At the DFT-r2SCAN level, MgPb$_{3}$S$_{6}$Sn$_{2}$ [P3m1, no. 156] (under biaxial strain of -1.5% in the (0001) plane) shows a cell volume per atom of 24.0 Å³ per atom.
According to DFT-r2SCAN, PbPd$_{7}$ [Fm$\bar{3}$m, no. 225] (under 6 GPa pressure) has a calculated E$_{g}$ of 0.00 eV.
At the PET-OMat-S (machine-learned potential) level, MgY$_{2}$ [I4/mmm, no. 139] (under biaxial strain of +0.75% in the (100) plane) shows a strain energy E$_{s}$ of 0.552 meV/atom and a direction-averaged in-plane stress σ$_{ip}$ (positive for tension) of 0.392 GPa.
At the DFT-r2SCAN level, Au$_{3}$MnNaTe$_{4}$ [P$\bar{4}$3m, no. 215] (cell parameters taken from NaAu$_{3}$TiTe$_{4}$) shows a ⟨d$_{NN}$⟩ of 2.729 Å and a mean distance d$_{avg}$ of the 4 nearest atoms from the Mn site of 2.666 Å.
According to rev-vdW-DF2, Hf3NbO8 [Cmmm] (remark: doubtful: a missing or small moment may come from starting with too little spin, or none) has a mean density of states in a window of roughly ±0.4 eV centred on E$_{F}$ of 0.407 states/eV per atom.
According to PET-OMat-S (machine-learned potential), BiLu$_{2}$O$_{2}$ [I4/mmm, no. 139] has a cell volume per atom of 19.2 Å³ per atom.
At the DFT-HSE06 level, BaIn$_{4}$O$_{8}$Sr [P$\bar{3}$1m, no. 162] shows a cell volume per atom of 17.7 Å³ per atom.
According to DFT-HSE06, Sr2SnO4 [P42/ncm] (+3.6% biaxial strain in the (001) plane) has a calculated smallest direct gap of 4.249 eV. Experimentally, unstrained Sr2SnO4 (Cmce) has an optical gap of 4.6 eV (roughly, at an unstated temperature, by optical absorption).
At the HSE06+D3(BJ) level, C$_{4}$H$_{6}$Se$_{2}$ [Fdd2, no. 43] shows a calculated E$_{g}$ of 4.12 eV.
At the vdW-DF-cx level, Ga$_{2}$Y$_{3}$Zn [I4/mmm, no. 139] (under biaxial strain of +3% in the (001) plane) shows a mean density of states in a window of roughly ±0.4 eV centred on E$_{F}$ of 0.642 states/eV per atom.
According to DFT-HSE06, As$_{4}$CdGe$_{2}$Sr [P1, no. 1] has a calculated smallest direct gap of 0.695 eV and a hole eff. mass (directional harmonic avg.) of 0.324 m₀.
According to DFT-HSE06, Hg$_{4}$PbTe$_{5}$ [I$\bar{4}$m2, no. 119] has a ΔE$_{f}$ of -0.25 eV atom⁻¹.